V(AsO4)F (space group C2/m, #12) | r²SCAN+U+rVV10 | largest atomic magnetic moment 0.80 Bohr magnetons | saturation magnetic polarisation Js 0.00 T | energy by which FM order is favored over the best competing order -1 meV per magnetic atom
intermetallic Tb2Mo2Fe15 (space group R-3m, #166) | r²SCAN | V/N 14.1 Å3/atom
intermetallic LiMnRh4Al6 (space group P-3m1, #164), double counting: fixed, bands: pbesol, kelvin: 600 | PBEsol+DMFT at 600 K with a fixed double counting | magnetic-ion contribution to the states at the poorer edge of the DMFT gap (0 if there is no gap or a wide band sets it) 0.00 %
MnOF (space group Pmn21, #31) | r²SCAN+U | crystal density 4.53 g/cm3 | energy relative to competing phases 70 meV atom⁻¹ | D(EF) 0.24 per eV per atom
R-phase bismuth ferrite | r²SCAN | B0 109 GPa [expt.: bulk modulus 100 GPa (powder, synchrotron XRD in a diamond anvil cell at room temperature)]
In2NbO5 (indium niobium oxide) (space group P1, #1) | r²SCAN | crystal density 6.08 g/cm3 | energy relative to competing phases 50 meV atom⁻¹ | atomization energy per atom 5.40 eV per atom
Mg2Fe2Se5 (magnesium iron selenide) (space group P-3m1, #164) | r²SCAN+rVV10 | largest atomic magnetic moment 3.47 Bohr magnetons | saturation magnetic polarisation Js 0.00 T | energy by which FM order is favored over the best competing order -349 meV per magnetic atom
LuMnBO5 (space group P21/c) | r²SCAN+U | E_f -2.81 eV per atom
Ga3O4 (space group R-3m) | r²SCAN | V/N 11.9 Å3/atom
GaTi2SiN5 (space group P2/c) | r²SCAN | E_f -1.25 eV per atom
MoCrB4 (molybdenum chromium boride) (space group R3m, #160) | r²SCAN | magnetic moment 0.00 μB per atom
SrBiRuO6 (strontium bismuth ruthenium oxide) (space group P312, #149) | HSE06 | calculated smallest direct band-gap energy Eg,dir 2.29 eV | crystal density 6.14 g/cm3 | energy relative to competing phases 24 meV atom⁻¹